Computed values

r2SCAN meta-GGA gives BiLaLi₂SeS₃ in Pm (remark: doubtful) a CBM effective mass of 0.45 mₑ.

MACE-MPA-0 (machine-learned potential) gives Pb₂SnSSe₂ in P3̄m1 a C44 of 33.14 GPa, a Poisson's ratio (Hill) of 0.301, a longitudinal sound speed in the polycrystalline material of 3.251 km s⁻¹, a polycrystalline shear wave velocity of 1.736 km s⁻¹ and a Debye temperature (elastic) of 189.2 K.

HISS gives ZnMgO₂ in C222 a calculated direct gap Eg,dir of 4.680 eV. As measured, ZnMgO2 (alloy, P63mc) has a band gap of 4.5 eV (film).

LAK predicts that AlB2N3 in Imm2 (+2% biaxial strain in the (010) plane, other dimensions held) has a strain energy of 11.95 meV per atom and a mean in-plane stress σ∥ (positive = tensile) of 13.62 GPa.

GGA-PBEsol gives Al₂Se₃ in Cc (biaxial ε∥ = +1%, (001) plane) (remark: without LO-TO splitting) a highest phonon wavenumber at q = 0 (without LO–TO splitting) of 414 cm-1.

HSE12 gives Ti2Sn in P63/mmc (+3% biaxial strain in the (0001) plane, other dimensions held) a lowest zone-center optical phonon frequency (negative if imaginary) of -123.0 cm-1.

HSE06 hybrid DFT gives Sr2LaFeRu2O9 in P-3m1 an average volume per atom of 12.0 A^3/atom.

vdW-DF-cx predicts that MgIr3 in Imm2 (-0.75% biaxial strain in the (001) plane) has an average volume per atom of 14.3 A^3/atom.

GGA-PBEsol gives Ti₃Ge₂Si₄ in C222 a Debye temperature (elastic) of 641.5 K.

GGA-PBEsol predicts that InTa₈ in I4/mmm has a lowest zone-center optical phonon frequency (negative if imaginary) of 68.68 cm-1.

OFR2 predicts that Ga₃Ru₂Sr in P6/mmm (using the CaRu₂Ga₃ cell parameters) has a mean density of states in a window of roughly ±0.2 eV centred on EF of 0.808 states/eV per atom.

GGA-PBEsol gives HgRuZr₂ in P4/mmm a mean density of states in a window of roughly ±0.2 eV centred on EF of 0.710 states/eV per atom, an average electron speed at the Fermi level of 3.523 10⁵ m/s, a VRH shear modulus G of 43.92 GPa, a VRH-averaged elastic modulus E of 119.7 GPa, a C11 of 224.2 GPa and a C12 of 102.2 GPa.